WC gives AlSn in P6₃/mmc, hexagonal (remark: without LO-TO splitting) a top zone-centre optical mode of 333 cm-1. DFT-PBEsol predicts that ordered Na₀.₅Li₀.₅Ta₀.₅Nb₀.₅O₃ in R3, rhombohedral (remark: without LO-TO splitting) has a top zone-centre optical mode of 907 cm-1. GFN1-xTB (tight binding) gives HfV₃C₄ in C2/m, monoclinic (remark: without LO-TO splitting) a top zone-centre optical mode of 583 cm-1. In the lab, Bi2Se1.5Te1.5 (alloy, R-3m) shows a highest zone-centre phonon of 161 cm⁻¹ (Raman). PET-OMAD-S+D3(BJ) (machine-learned potential) gives ordered Bi₂Se₁.₅Te₁.₅ in P2/m, monoclinic (remark: without LO-TO splitting) a top zone-centre optical mode of 165 cm-1. MACE-MPA-0 (machine-learned potential) gives LuAl₅ in P6/mmm, hexagonal (remark: without LO-TO splitting) a top zone-centre optical mode of 381 cm-1. PET-OMat-S (machine-learned potential) gives ordered Hf₀.₂₅Zr₀.₇₅O₂ in Pmm2, orthorhombic (+3% biaxial strain in the (010) plane, other dimensions held) (remark: without LO-TO splitting) a top zone-centre optical mode of 674 cm-1. DFT-PBEsol predicts that ScBi₂GaO₆ in R3̄, rhombohedral (on the lattice of ScBi2AlO6) (remark: without LO-TO splitting) has a top zone-centre optical mode of 709 cm-1. DFT-PBEsol predicts that Bi₂O₂Se in I4/mmm, tetragonal (+1.5% uniaxial strain along [001]) (remark: without LO-TO splitting) has a top zone-centre optical mode of 441 cm-1. DFT-PBEsol gives Zn2SSe in R3m (remark: without LO-TO splitting) a top zone-centre optical mode of 301 cm-1. Measurements on unstrained ZnS (F-43m) find a highest zone-centre phonon of 276.9 cm⁻¹ (inelastic neutron scattering at room temperature). MACE-MPA-0 (machine-learned potential) gives zinc-blende ZnS in F-43m (+3% shear strain between [110] and [001]) (remark: without LO-TO splitting) a top zone-centre optical mode of 256 cm-1. PET-OMAD-S (machine-learned potential) gives WSeO6 in P4mm (remark: without LO-TO splitting) a top zone-centre optical mode of 985 cm-1. PET-MAD-S 1.6 (machine-learned potential) predicts that an ultrathin sheet of TaS₂ (+0.75% biaxial strain in its plane) (remark: without LO-TO splitting) has a top zone-centre optical mode of 369 cm-1. PET-OMAD-S (machine-learned potential) predicts that ordered Si₀.₂₅Ge₀.₇₅ in P4̄m2, tetragonal (remark: without LO-TO splitting) has a top zone-centre optical mode of 385 cm-1. PBE+D3(BJ) predicts that ZrSnS₄ in P2/m, monoclinic (at 2 GPa) (remark: without LO-TO splitting) has a top zone-centre optical mode of 335 cm-1. PET-OMat-S (machine-learned potential) predicts that Ge9Si in R3m (remark: without LO-TO splitting) has a top zone-centre optical mode of 376 cm-1. DFT-PBE predicts that Cs₅RbCl₆ in P2/m, monoclinic (remark: without LO-TO splitting) has a top zone-centre optical mode of 141 cm-1. PET-OMat-S+D3(BJ) (machine-learned potential) predicts that ordered MoS₁.₅Te₀.₅ in P3m1, trigonal (+0.75% uniaxial strain along [0001]) (remark: without LO-TO splitting) has a top zone-centre optical mode of 449 cm-1. DFT-PBE gives ordered Ga₀.₅Al₀.₅P₀.₅Sb₀.₅ in R3m, rhombohedral (+2% biaxial strain in the (0001) plane, other dimensions held) (remark: without LO-TO splitting) a top zone-centre optical mode of 335 cm-1. As measured, KBr (Fm-3m) has a highest zone-centre phonon of 115 cm⁻¹ (film, far-infrared transmission). DFT-PBE predicts that rock-salt KBr in Fm-3m (remark: without LO-TO splitting) has a top zone-centre optical mode of 101 cm-1. DFT-PBEsol gives ZrTi₂N₃ in P3̄m1, trigonal (remark: without LO-TO splitting) a top zone-centre optical mode of 590 cm-1. r²SCAN+D3(BJ)-ATM predicts that WSeTe in P63mc (-2.25% biaxial strain in the (0001) plane) (remark: without LO-TO splitting) has a top zone-centre optical mode of 289 cm-1. PET-OMat-S (machine-learned potential) gives ScRuFe₂O₆ in R3, rhombohedral (remark: without LO-TO splitting) a top zone-centre optical mode of 599 cm-1. SevenNet-l3i5 (machine-learned potential) predicts that Ba₂LaNbSe₆ in C2/m, monoclinic (remark: without LO-TO splitting) has a top zone-centre optical mode of 242 cm-1. DFT-PBEsol gives an ultrathin sheet of SnSe₂ (remark: without LO-TO splitting) a top zone-centre optical mode of 260 cm-1.